Computed values

[r2SCAN+rVV10] orthorhombic PdRb2S2 in #71: V/N = 25.9 Å³ per atom
[DFT-r2SCAN] cubic Ta2TiW in #225: net magnetic moment μ = 0.00 μB per atom
[r2SCAN+U] monoclinic CoCrLiO4 in #15: distance between the nearest cobalt and oxygen atoms = 1.87 angstrom, distance between the nearest lithium and oxygen atoms = 1.90 angstrom, distance between the nearest chromium and oxygen atoms = 1.96 angstrom
[r2SCAN+U] NaPbMnO4 in Imma: net magnetic moment μ = 0.00 μB per atom
[DFT-r2SCAN] orthorhombic BeSe2Zn in #31: a-axis hole effective mass = 0.24 m_e, effective mass of holes in the c direction = 0.90 m_e
[r2SCAN+rVV10] C19H14O3 in P-1: electron DOS effective mass = 4.1 m_e, effective density of states in the conduction band at room temperature = 2.1e+20 cm⁻³, energy separation between the two lowest conduction bands = 0.12 eV, effective mass of holes = 4.6 m_e, valence-band density-of-states effective mass = 4.3 m_e, valence band effective density of states Nv at room temperature = 2.2e+20 cm⁻³
[DFT-r2SCAN] orthorhombic CsGaHO10P3 in #29: Cs 5p orbital occupancy per atom = 6.0, band center ε_5p − E_VBM of occupied Cs states = -5.59 eV, Ga 4s orbital occupancy per atom = 0.5, band center ε_4s − E_VBM of occupied Ga states = -7.36 eV, Ga 4p orbital occupancy per atom = 0.8, band center ε_4p − E_VBM of occupied Ga states = -5.21 eV
[r2SCAN+rVV10] tetragonal BaPt2Se3 in #92: mean net atomic charge of Ba from Bader analysis = 1.51 e, mean net atomic charge of Pt from Bader analysis = -0.09 e, mean net atomic charge of Se from Bader analysis = -0.44 e
[r2SCAN+U] LaZnFeTiO6 in Pc: average QTAIM atomic volume of La = 17.0 Å³, average QTAIM atomic volume of Zn = 10.8 Å³, average QTAIM atomic volume of Fe = 8.3 Å³, average QTAIM atomic volume of Ti = 7.3 Å³, average QTAIM atomic volume of O = 12.9 Å³
[DFT-r2SCAN] trigonal H2Pa2SSe in #164: magnitude of the Pa spin magnetic moment with spin-orbit coupling = 0.77 μ_B
[r2SCAN+rVV10] tetragonal FrH2Rb in #123: electron effective mass m* = 0.50 m_e
[DFT-r2SCAN] orthorhombic AlFeTi in #63: electric field gradient Vzz at Ti = 0.92 ×10²¹ V/m², asymmetry parameter η of the Ti EFG tensor = 0.25, magnitude of CQ(Ti) = 5.49 MHz, frequency of the uppermost Ti NQR line = 1.17 MHz, electric field gradient Vzz at Fe = 1.98 ×10²¹ V/m², asymmetry parameter η of the Fe EFG tensor = 0.06
[r2SCAN+rVV10] orthorhombic CsCuLa2S3Se in #63: a-axis hole effective mass = 0.97 m_e, effective mass of holes in the c direction = 3.1 m_e, hole effective mass along the b axis = 17 m_e
[DFT-r2SCAN] hexagonal Hg2Ho in #191: optical reflectivity R at 450 nm = 46 %, optical reflectivity R at 550 nm = 52 %, optical reflectivity R at 633 nm = 56 %, optical reflectivity R at 650 nm = 56 %
[DFT-r2SCAN] ThOs2Si2 in I4/mmm: Th 6d projected DOS at the Fermi level (states/eV per Th atom) = 0.52, Th 5f projected DOS at the Fermi level (states/eV per Th atom) = 0.27, Os 5d projected DOS at the Fermi level (states/eV per Os atom) = 0.47, Si 3p projected DOS at the Fermi level (states/eV per Si atom) = 0.17
[r2SCAN+U] rhombohedral I6InTl2U in #146: calculated band gap = 2.12 eV
[r2SCAN+rVV10] C12H13N3S in P-1: shear modulus = 3.8 GPa, Young's modulus (Y) = 10.4 GPa, Poisson's ratio = 0.36, density = 1.40 g cm⁻³, K = 11.8 GPa, Ranganathan–Ostoja-Starzewski anisotropy index = 7.3
[DFT-r2SCAN] ameghinite (B3H4NaO7): pressure derivative of the band gap = 114 meV/GPa, calculated change in band gap per unit volumetric strain = -3.75 eV, calculated volume deformation potential of the minimum direct band gap = -3.74 eV, K = 32.8 GPa
[DFT-r2SCAN] Ca5PtAu2 in Pbam: V/N = 27.4 Å³ per atom
[DFT-r2SCAN] tetragonal AuCoTa in #107: shear modulus = 83.6 GPa, Young's modulus (Y) = 222 GPa, Poisson's ratio = 0.33, density = 15.9 g cm⁻³, K = 213 GPa, Ranganathan–Ostoja-Starzewski anisotropy index = 1.4
[DFT-r2SCAN] LaCu3Si2 in C2/m: second-order elastic constant C44 = 56.9 GPa, second-order elastic constant C55 = 80.0 GPa, second-order elastic constant C66 = 60.8 GPa, second-order elastic constant C15 = -21.1 GPa, second-order elastic constant C25 = -1.3 GPa, second-order elastic constant C35 = 10.3 GPa
[r2SCAN+rVV10] monoclinic Mn2Se3V in #11: average QTAIM atomic volume of Mn = 13.5 Å³, average QTAIM atomic volume of V = 11.8 Å³, average QTAIM atomic volume of Se = 29.8 Å³
[DFT-r2SCAN] orthorhombic PRhV in #62: E_hull = 0.0 meV/atom, energy of cohesion = 5.41 eV atom⁻¹, density = 7.71 g cm⁻³
[DFT-r2SCAN] Heusler DyPd2Sn: second-order elastic constant C11 = 153 GPa, second-order elastic constant C12 = 105 GPa, second-order elastic constant C44 = 23.5 GPa
[r2SCAN+U] triclinic Cl8Cu2LiU in #2: net magnetic moment μ = 0.08 μB per atom
[r2SCAN+rVV10] tetragonal CuI4KLi2 in #121: magnitude of CQ(Li) = 0.133 MHz, frequency of the uppermost Li NQR line = 0.067 MHz, electric field gradient Vzz at Cu = 0.48 ×10²¹ V/m², asymmetry parameter η of the Cu EFG tensor = 0.00, magnitude of CQ(Cu) = 2.57 MHz, frequency of the uppermost Cu NQR line = 1.29 MHz
[r2SCAN+rVV10] triclinic C4H14N2O7S2Zn in #2: V/N = 8.6 Å³ per atom [expt.: volume 9.02 Å³/atom (296 K, diffraction)]
[DFT-r2SCAN] tetragonal GaMoTa2 in #123: distance between the nearest tantalum and molybdenum atoms = 2.78 angstrom, distance between the nearest tantalum and gallium atoms = 2.79 angstrom
[DFT-r2SCAN] tetragonal Ca2CuPd3Sb4 in #115, Mössbauer hyperfine parameters of 121Sb: average Mössbauer isomer shift (IS) referenced to InSb = 0.31 mm/s
[DFT-r2SCAN] orthorhombic Ba3Ga9Ni2 in #71: volume-specific absorption cross-section σ_abs/V of a small sphere in H₂O (400–700 nm) = 16 μm²/μm³, volume-specific absorption cross-section σ_abs/V of a small sphere in H₂O (700–1350 nm) = 5.0 μm²/μm³
[DFT-r2SCAN] rhombohedral Au2Ti3V3 in #155: average QTAIM atomic volume of Ti = 11.3 Å³, average QTAIM atomic volume of V = 13.5 Å³, average QTAIM atomic volume of Au = 25.2 Å³
[DFT-r2SCAN] A15 Nb3Te: bare Drude plasma energy = 4.59 eV, position of the lowest plasmon resonance = 20.59 eV, percentage of solar radiation absorbed by an opaque slab = 39 %, VLT (10 nm film) = 11 %, mean imaginary part of the interband dielectric function from 800 to 2500 nm = 34